compound, space group, case, functional, remark, result, experimental value
monoclinic Ti₄CoNi₃Si₄, Pm, -4.5% [010] uniaxial strain, r2SCAN+rVV10, -, density of states within about 0.4 eV of the Fermi level 0.562 states/eV per atom, -
orthorhombic Al₄CO₄, Cmc2₁, (001) plane strained biaxially by +2%, r2SCAN, -, volume 12.6 Å³/atom, unstrained Al4CO4 (Cmc21): volume 12.46 Å³/atom (diffraction)
rhombohedral AlSc₇N₈, R-3m, -, r2SCAN, -, density 4.256 g/cm³; mean distance to the nearest neighbour 2.222 Å; lattice constant a 3.154 Å; lattice constant c 61.67 Å; mean distance from the Al site to its 6 nearest neighbours 2.138 Å, -
Hf3S3Se2Te, P3m1, -, LDA, doubtful: it includes the strain energy of another functional's geometry, formation energy -1.41 eV/atom, -
Fe3Sn, P63/mmc, +1% uniaxial strain along [1-100], PET-OMat-S (machine-learned potential), -, volume 14.0 Å³/atom, unstrained Fe3Sn (P63/mmc): volume 13.98 Å³/atom (diffraction)
ZrNi2Si, P63/mmc, -, SevenNet-l3i5 (machine-learned potential), -, lowest optical phonon at the zone centre (negative if imaginary) 102.4 cm⁻¹, -
tetragonal GaBSi₄As₂, I-4, at the lattice parameters of GaBSi₄P₂, r2SCAN, -, calculated band gap 0.15 eV, -
monoclinic La₂YScO₆, P2₁/c, (001) plane strained biaxially by -0.8%, PBEsol, -, volume 13.9 Å³/atom, -
orthorhombic CSe₂, Pbcn, -, WC, -, calculated band gap 2.07 eV, -
hexagonal Ta₂N, P-31m, +2.4% [1-100] uniaxial strain, PBEsol, -, volume 13.2 Å³/atom, -
triclinic Al₃GaN₃P, P1, -, PBE0, doubtful: it includes the strain energy of another functional's geometry, energy relative to the Pm order -13.62 meV/atom, -
TaVNi12In2, I4/mmm, -, r2SCAN, -, formation energy -0.20 eV/atom, -
monoclinic Pb₃Be₂S₅, C2/m, -, PBEsol, -, formation energy -0.47 eV/atom, -
cubic CaMgPt₄, F-43m, at the lattice parameters of CaMgNi₄, PBEsol, -, density of states within about 0.2 eV of the Fermi level 0.678 states/eV per atom, -
orthorhombic AlB₃N₄, Amm2, -, TASK, -, hole mass (harmonic mean over directions) 1.189 m_e, -
rhombohedral Ba₂SrCu₃As₃, R32, -0.5% [11-20] uniaxial strain, PET-OMat-S (machine-learned potential), -, "energy relative to the unstrained cell 0.169 meV/atom; uniaxial stress, positive in tension -0.466 GPa", -
hexagonal Ta₄SnC₂As, P-6m2, -, PBEsol, -, volume 14.7 Å³/atom, -
hexagonal HfTaAl, P6₃/mmc, -, MACE-MPA-0 (machine-learned potential), -, volume 18.1 Å³/atom, -
rhombohedral MnIr₃O₈, R-3m, "+2% uniaxial deformation along [11-20], cell otherwise fixed", HSE06, "doubtful: the run may have ended in a false, metastable or unconverged electronic or spin state", calculated band gap 0.00 eV, -
tetragonal Co₄Ni₃, I4/mmm, -, LDA, -, density of states within about 0.2 eV of the Fermi level 1.181 states/eV per atom; spin polarisation near the Fermi level -71.70 %; largest spin moment on one atom 1.590 μB, -
tetragonal Ta₂Ir, I4/mmm, -1% [001] uniaxial strain, LDA, -, density of states within about 0.2 eV of the Fermi level 1.003 states/eV per atom; mean Fermi velocity 3.471 10⁵ m/s, -
chalcopyrite CuBSe₂, -, -, HSE06, -, volume 17.0 Å³/atom, -
hcp Cu, P63/mmc, -, LDA, -, density of states within about 0.2 eV of the Fermi level 0.299 states/eV per atom; mean Fermi velocity 10.51 10⁵ m/s; shear modulus (Hill average) 68.64 GPa; Young's modulus (Hill average) 184.7 GPa; elastic constant C11 295.3 GPa; elastic constant C12 171.9 GPa, Cu (Fm-3m): shear modulus 44.1 GPa (291 K); Cu (phase not stated): Young's modulus 120 GPa (173 K)
rhombohedral Mg₄PdAu₂, R-3m, -, BEEF-vdW, -, density of states within about 0.2 eV of the Fermi level 0.339 states/eV per atom, -